Simulation summary

We ran rev-vdW-DF2 on a nanosheet of graphite (C) [P6_3/mmc, no. 194] (layer count 2) and found that its cleavage energy is 0.40 J/m2.

We ran DFT-PBE on In-site Pb (Pb_In) (site 5 of 5) in indium gallium arsenide (In5GaAs6) [Pm, no. 6] (1 out of 10) and found that its lattice constant a is 7.537 Å, its lattice constant b is 4.347 Å, its lattice constant c is 10.63 Å, its mean distance from the doped site to its 4 nearest neighbours is 2.774 Å and its change in volume per atom is 1.914 %.

We ran DFT (LDA) on the (010) face of ordered Mg0.5Zn0.5O [Cm, no. 8] (8.3 Å thick film) and found that its ionization energy is 5.77 eV.

When TiSnS3Te [P3m1] (under -0.5% of biaxial strain in the (0001) plane (on the ordered crystal's own axes)) is calculated with PBE+D3(BJ), the lattice constant a is 3.588 Å and the lattice constant c is 11.96 Å.

When a sheet of PtPBr [P3m1] (1 layer) is calculated with DFT (LDA) (remark: doubtful), the electron affinity is 4.42 eV.

As measured, CaCo2As2 (I4/mmm) has c = 10.273 Å (ThCr2Si2-type collapsed tetragonal, x-ray diffraction). We ran DFT-PBE on CaCo2As2 [I4/mmm] and found that its lattice constant a is 4.020 Å and its lattice constant c is 10.28 Å.

When ordered Ba0.5Sr0.5NbO3 [P4/mmm, no. 123] is calculated with DFT-PBE (remark: doubtful: it includes the strain energy of another functional's geometry), the energy of mixing from SrNbO3 and BaNbO3 in the P4/mbm structure is 1.857 meV/atom.

When a nanosheet of 1T-HfS2 (layer count 2) is calculated with PBE+D3(BJ), the mean electron mass is 0.43 m_e.

We ran RPBE on Si-site P (P_Si) (site 1 of 4) in CSi4 [C2/m, no. 12] (doped with 12.5% phosphorus) and found that its density of states within about 0.4 eV of the Fermi level is 0.301 states/eV per atom.

We ran HSE06@PBE on ordered Sn1.5Ge0.5SiN4 [Pm, no. 6] and found that its calculated widest gap near the Fermi level is 2.451 eV and its calculated gap between filled and empty levels is 2.451 eV.

When RuNbO4 [Cmmm] is calculated with SevenNet-l3i5 (machine-learned potential), the volume is 11.5 Å³/atom.

When Al6GaIn4N12Y [P1, no. 1] is calculated with DFT-HSE06 (remark: doubtful: it includes the strain energy of another functional's geometry), the energy of mixing from In2GaAl3N6 and In2YAl3N6 in the Cm structure is -0.842 meV/atom.

When the neutral Br self-interstitial (Br_i) in CdCl2-type Br2Cd (periodic cell with 36 atoms) is calculated with vdW-DF-cx, the net spin moment of the cell is 1 μB and the largest spin moment on one atom is 0.422 μB.

We ran rev-vdW-DF2 on Zr-site Hf (Hf_Zr) in zirconium chloride (ZrCl3) [P6_3/mcm, no. 193] (doped with 16.7% hafnium and biaxially strained by +1.6% in the (0001) plane) (remark: doubtful) and found that its density of states within about 0.4 eV of the Fermi level is 0.677 states/eV per atom.

When a nanosheet of ordered InTe0.5Se0.375S0.125 is calculated with PBE+D3(BJ) (remark: doubtful: it includes the strain energy of another functional's geometry), the energy of mixing from In2TeSe and In2TeS as such sheets is -0.558 meV/atom.

When Cl substituting for S in 2H-WS2 [P63/mmc] (under +2% of biaxial strain in the (0001) plane, 1 in 16) is calculated with PBE+D3(BJ), the lattice constant a is 3.217 Å, the lattice constant c is 12.06 Å, the mean distance from the doped site to its 3 nearest neighbours is 2.536 Å and the change in volume per atom is 0.070 %.

When a nanosheet of tantalum telluride (TaTe2) [R-3m, no. 166] (layer count 2) is calculated with DFT (LDA), the density of states within about 0.2 eV of the Fermi level is 0.627 states/eV per atom.

When intermetallic Sc3Au3Ga8 [C2/m, no. 12] is calculated with DFT (LDA), the density of states within about 0.4 eV of the Fermi level is 0.432 states/eV per atom.

When the (101) face of intermetallic FeCu4Al5 [P4/mmm, no. 123] (8.6 Å thick film) is calculated with DFT (LDA) (remark: doubtful), the density of states within about 0.2 eV of the Fermi level is 0.430 states/eV per atom.

When ordered CsCd0.5Hg0.5Cl3 [Fm-3m, no. 225] is calculated with RPBE, the highest zone-centre vibration of the computed cell is 263.0 cm⁻¹.

When a neutral Mg-on-Si antisite in Mg2SnSiN4 [I-4] (40-atom cell) is calculated with DFT-PBE, the net spin moment of the cell is 2 μB and the largest spin moment on one atom is 0.211 μB.

When a neutral W interstitial in NbWS3Se [P3m1] (under +2% of biaxial strain in the (0001) plane, 24-atom cell) is calculated with PBE+D3(BJ) (remark: doubtful: the cells may differ in a second way, such as a distortion that only some of them made, so their differences needn't come from the stated change), the density of states within about 0.4 eV of the Fermi level is 0.365 states/eV per atom.

In the lab, AlN (P63mc) shows an ionisation energy of 9.5 eV (air-exposed epitaxial film, unchanged after sputter and anneal, synchrotron ARUPS). We ran DFT-PBE on the (10-10) face of wurtzite AlN (13.5 Å thick film) and found that its ionization energy is 5.73 eV.

When Ti7NbC4 [R3m] is calculated with SevenNet-l3i5 (machine-learned potential), the shear modulus (Hill average) is 65.73 GPa, the Young's modulus (Hill average) is 167.6 GPa, the elastic constant C11 is 213.0 GPa, the elastic constant C12 is 83.21 GPa, the elastic constant C13 is 72.15 GPa and the elastic constant C33 is 238.6 GPa.

When the (0001) face of phenacite-type Ge3N4 (7.7 Å thick film) is calculated with DFT-PBEsol (remark: doubtful), the mean distance to the nearest neighbour is 1.798 Å and the shortest distance between two atoms is 1.728 Å.

When the (110) face of chromium titanium zirconium nitride (CrTi3ZrN5) [I4mm, no. 107] (8.6 Å thick film) is calculated with DFT-HSE06 (remark: doubtful: this k-mesh is coarse for a metal), the work function is 2.54 eV.

When a neutral As vacancy (next to 2 Al and 2 In) in In2AlAs3 [I-4m2] (30-atom cell, from the pure elements) is calculated with SevenNet-0 (machine-learned potential), the defect formation energy is 2.24 eV.

We ran DFT-PBEsol on the (010) face of potassium silver oxide (KAgO2) [P2_1/c, no. 14] (5.6 Å thick film) and found that its electron affinity is 4.23 eV.

When Bi-site S (S_Bi) (site 2 of 2) in gallium bismuth antimonide (Ga4Bi3Sb) [I4mm, no. 107] (1 out of 12) is calculated with optB86b-vdW (remark: doubtful: it includes the strain energy of another functional's geometry), the substitution energy is -0.86 eV.

When the (11-20) surface of Ge3SSeTe [P3m1] (9.9 Å film) is calculated with DFT-HSE06, the electron affinity is 3.97 eV.

When the (11-20) face of ordered Sn0.25Si0.75C [R3m, no. 160] (6.4 Å thick film) is calculated with PET-OMAD-S (machine-learned potential), the surface energy is 2.21 J/m2.

We ran DFT-PBE on tungsten nitride (WN) [P6_3/mmc, no. 194] and found that its density of states within about 0.2 eV of the Fermi level is 0.394 states/eV per atom and its mean Fermi velocity is 8.097 10⁵ m/s.